{"formula": "lead chloride PbCl4", "sg": "No. 59", "xc": "GGA-PBE", "volume [Å³/atom]": 31.6, "measured": "PbCl4 (C2/c): volume = 30.40 Å³/atom (150 K, diffraction)"}
{"formula": "vanadium molybdenum oxide V2MoO6", "sg": "No. 136", "xc": "r2SCAN+U", "net moment [μB/atom]": 0.44}
{"formula": "Cu4NbS4Cl", "sg": "C2", "xc": "r2SCAN+rVV10", "energy of formation [eV/atom]": -0.69}
{"formula": "Cu3Au-type InMg3", "xc": "r2SCAN meta-GGA", "bulk modulus [GPa]": 45}
{"formula": "CuBr", "sg": "P-43m", "xc": "r2SCAN+D4", "energy of formation [eV/atom]": -0.17, "measured": "CuBr (sphalerite, F-43m): formation enthalpy = -25.1 kcal/mol, or -0.544 eV/atom (298 K)"}
{"formula": "lithium scandium titanium oxide LiScTi2O6", "sg": "No. 26", "xc": "AFQMC on the volume (with the RPA's size correction and r2SCAN's curve)", "volume by AFQMC [Å³ per atom]": 10.10}
{"formula": "MnFe2TcO6", "sg": "R3", "xc": "r2SCAN+U", "energy of formation [eV/atom]": -1.78}
{"formula": "RbPS3", "sg": "No. 20", "xc": "HSEsol", "calculated band gap [eV]": 3.93}
{"formula": "strontium cobalt manganese oxide Sr2CoMnO5", "sg": "No. 46", "xc": "r2SCAN+U", "density [g/cm³]": 5.14, "energy above competing phases [meV/atom]": 52}
{"formula": "Li2MoReAl2", "sg": "P4/nmm", "xc": "r2SCAN meta-GGA", "net moment [μB/atom]": 0.00}
{"formula": "intermetallic KAu4Sn2", "sg": "No. 140", "xc": "GGA-PBE", "net moment [μB/atom]": 0.00}
{"formula": "Be11C4N2", "sg": "No. 12", "xc": "r2SCAN meta-GGA", "net moment [μB/atom]": 0.00}
{"formula": "rhodium niobium oxide RhNbO4", "sg": "No. 12", "xc": "r2SCAN meta-GGA", "net moment [μB/atom]": 0.00}
{"formula": "cotunnite-type PbF2", "xc": "HSE06 hybrid DFT", "calculated least direct gap [eV]": 5.36, "measured": "PbF2 (Fm-3m): band gap = 5.84 eV (298 K, reflectance)"}
{"formula": "SmNbO4", "sg": "I41/amd", "xc": "a learned potential, Reuss's bound at 300 K, on a structure that the potential relaxed and DFT didn't", "Reuss bulk modulus at 300 K by a learned potential [GPa]": 127.4}
{"formula": "K2CuAs", "sg": "Cmcm", "xc": "GGA-PBE", "density [g/cm³]": 3.13, "energy above competing phases [meV/atom]": -21, "cohesive energy [eV/atom]": 2.41}
{"formula": "Mn4Fe4Co7Si5", "sg": "R3m", "xc": "r2SCAN meta-GGA", "volume [Å³/atom]": 10.9}
{"formula": "radium barium iron oxide RaBaFe4O8", "sg": "No. 149", "xc": "r2SCAN+U", "density [g/cm³]": 5.11, "energy above competing phases [meV/atom]": 5}
{"formula": "intermetallic CeGd2Au2", "sg": "No. 55", "xc": "r2SCAN meta-GGA", "largest atomic moment [μB]": 7.21, "magnetisation [T]": 0.00, "size of the spin polarisation at Fermi level [%]": 0.0, "lead of parallel spins over the best other order [meV per magnetic atom]": -5}
{"formula": "MnCrTe2I", "sg": "Pnma", "xc": "r2SCAN+rVV10", "net moment [μB/atom]": 1.60}
{"formula": "ScPaF8", "sg": "P4/mcc", "xc": "r2SCAN+rVV10", "volume [Å³/atom]": 11.9}
{"formula": "intermetallic Mg2NiRu3Sn2", "sg": "No. 216", "xc": "r2SCAN meta-GGA", "density [g/cm³]": 8.84, "energy above competing phases [meV/atom]": 0, "cohesive energy [eV/atom]": 4.37, "states at Fermi level [per eV per atom]": 0.37}
{"formula": "zirconium antimonide ZrSb", "sg": "No. 194", "xc": "the RPA on formation and cohesion (on PBEsol's orbitals)", "cohesive energy by the RPA [eV per atom]": 5.12}
{"formula": "Na2MnCl4", "sg": "P42/mmc", "xc": "r2SCAN+U", "density [g/cm³]": 2.40, "energy above competing phases [meV/atom]": 25, "measured": "Na2MnCl4 (Sr2PbO4 type, Pbam): density = 2.54 g/cm³ (single crystal, X-ray density)"}